Computed values

PET-OMAD-S+D3(BJ) (machine-learned potential) gives ordered Mg$_{0.25}$Cd$_{0.75}$Te (No. 115) (constrained to the MgZn$_3$Te$_4$ lattice) (remark: without LO-TO splitting) a maximum zone-center phonon frequency (no LO-TO splitting) of 335 cm-1.
MACE-MPA-0 (machine-learned potential) gives Sr$_2$LuFeO$_6$ (No. 225) (remark: not the ground state; without LO-TO splitting) a maximum zone-center phonon frequency (no LO-TO splitting) of 625 cm-1.
DFT (LDA) gives MoSi2-type Cr$_2$Al (ε_[100] = -1%, uniaxial) (remark: without LO-TO splitting) a maximum zone-center phonon frequency (no LO-TO splitting) of 408 cm-1.
DFT (r2SCAN) predicts that PbRuTeO$_6$ (No. 149) (remark: without LO-TO splitting) has a maximum zone-center phonon frequency (no LO-TO splitting) of 653 cm-1.
DFT (LDA) gives ScAgGa (No. 187) (ε_[1$\bar{1}$00] = +1.5%, uniaxial) (remark: without LO-TO splitting) a maximum zone-center phonon frequency (no LO-TO splitting) of 220 cm-1.
MACE-MPA-0 (machine-learned potential) gives In5AlAs2Sb4 (P3m1) (-2% biaxial strain in the (0001) plane) (remark: without LO-TO splitting) a maximum zone-center phonon frequency (no LO-TO splitting) of 308 cm-1.
SevenNet-l3i5 (machine-learned potential) predicts that TbRu2B2 (terbium ruthenium boride) (I4/mmm, tetragonal) (remark: without LO-TO splitting) has a maximum zone-center phonon frequency (no LO-TO splitting) of 487 cm-1.
hybrid DFT (HSE06) gives Zr8In (I4/mmm) (remark: without LO-TO splitting) a maximum zone-center phonon frequency (no LO-TO splitting) of 191 cm-1.
DFT (PBEsol) gives InAl$_2$NAs$_2$ (No. 156) ((0001)-plane biaxial strain: -1%) (remark: without LO-TO splitting) a maximum zone-center phonon frequency (no LO-TO splitting) of 672 cm-1.
DFT (r2SCAN) gives Y2O2S (C2/c) (on the lattice of Bi2O2S) (remark: without LO-TO splitting) a maximum zone-center phonon frequency (no LO-TO splitting) of 494 cm-1.
PET-MAD-S 1.6+D3(BJ) (machine-learned potential) gives ordered AuBr$_{0.5}$I$_{0.5}$ (No. 113) ([110] axis strained by +1%, remaining dimensions unchanged) (remark: without LO-TO splitting) a maximum zone-center phonon frequency (no LO-TO splitting) of 228 cm-1.
Experiment gives unstrained GeO2 (rutile-type, P42/mnm) a highest zone-centre phonon of 873 cm⁻¹ (300 K, micro-Raman spectroscopy). hybrid DFT (HSE06) gives rutile GeO$_2$ ([001]–[100] shear strain: +1.8%) (remark: without LO-TO splitting) a maximum zone-center phonon frequency (no LO-TO splitting) of 867 cm-1.